With Tersoff (force field), we obtain for Ge11Si [Cm] ((010) biaxial strain, ε = -1%) a volume of 22.1 Å³/atom. Calculations on Sr3ZnHF7 [Amm2] with DFT (PBEsol) yield a volume of 14.8 Å³/atom. Calculations on ordered Sn0.2Ge0.4Si0.4 [R3m] ((0001) biaxial strain, ε = -2.4%) with PET-OMAD-S (machine-learned potential) yield a volume of 22.9 Å³/atom. Calculations on Pb3Zr2S7 [I4/mmm] with DFT (PBEsol) yield a volume of 24.5 Å³/atom. With PBE+D3(BJ), we obtain for ordered InSe0.5S0.5 [P-3m1] ((0001) biaxial strain, ε = -0.5%) a volume of 27.4 Å³/atom. With DFT (PBEsol), we obtain for MoWO5 [Amm2] a volume of 13.1 Å³/atom. Calculations on RuCo3Si8 [R-3m] (under 8 GPa) with GFN1-xTB (tight binding) yield a volume of 13.8 Å³/atom. Calculations on YLuO3 [P-3m1] with MACE-MPA-0 (machine-learned potential) yield a volume of 13.3 Å³/atom. With PET-OMat-S (machine-learned potential), we obtain for lonsdaleite-type Sn ((11-20) biaxial strain, ε = -3%) a volume of 35.5 Å³/atom. When unstrained Sn (I41/amd) is measured, the volume is 27.06 Å³/atom (298 K, diffraction). With r2SCAN meta-GGA, we obtain for argutite (GeO2) (under 9 GPa) a volume of 9.0 Å³/atom. In experiments on GeO2 (P42/mnm) at ambient pressure, the volume is 9.22 Å³/atom (diffraction). Calculations on GaAlN2 [P3m1] with optB86b-vdW yield a volume of 11.1 Å³/atom. With DFT (PBEsol), we obtain for LaFeO3 [Pm-3m] (under 3 GPa) a volume of 10.9 Å³/atom. Experiment gives LaFeO3 (Pnma) at ambient pressure a volume of 12.11 Å³/atom (diffraction). With r2SCAN+rVV10, we obtain for ordered SrZr0.5Ti0.5O3 [I4/m] a volume of 12.8 Å³/atom. With MACE-MPA-0 (machine-learned potential), we obtain for Ag2S [Cmcm] (-2.4% biaxial strain in the (100) plane) (remark: doubtful: it relaxed to a cell whose proportions differ from the given one's by over 8%) a volume of 22.3 Å³/atom. In the lab, unstrained Ag2S (P21/c) shows a volume of 18.90 Å³/atom (diffraction). With EAM (force field), we obtain for MgCu2 Laves phase a volume of 15.2 Å³/atom. When MgCu2 (Fd-3m) is measured, the volume is 14.42 Å³/atom (diffraction). With rev-vdW-DF2, we obtain for BaAuInAs2 [P3m1] (+3% [0001] uniaxial strain) a volume of 28.6 Å³/atom. With r2SCAN meta-GGA, we obtain for hcp Li a volume of 20.7 Å³/atom. Experimentally, it has a volume of 21.34 Å³/atom (78 K, diffraction). With PET-MAD-S 1.6 (machine-learned potential), we obtain for ordered BaZr0.5Ti0.5Se3 [Pmm2] a volume of 27.7 Å³/atom. With PET-OMat-S (machine-learned potential), we obtain for Co3NiGeSi3 [Pm] a volume of 12.2 Å³/atom. With PBE+D4, we obtain for ordered Ga0.4Al0.6As [I-4m2] a volume of 22.8 Å³/atom. With CHGNet 0.3.0 (machine-learned potential), we obtain for hcp Hf (under 1.5 GPa) a volume of 22.1 Å³/atom. When Hf (P63/mmc) at ambient pressure is measured, the volume is 22.38 Å³/atom (diffraction). Calculations on Sn2Ge5Si [P3m1] (-1.6% biaxial strain in the (0001) plane) with SevenNet-l3i5 (machine-learned potential) yield a volume of 25.7 Å³/atom. Calculations on VHfTa2Si2 [Amm2] (under 6 GPa) with DFT (PBE) yield a volume of 15.9 Å³/atom. With GFN1-xTB (tight binding), we obtain for 3R-WS2 [R3m] a volume of 16.9 Å³/atom. When it is measured, the volume is 17.74 Å³/atom (diffraction).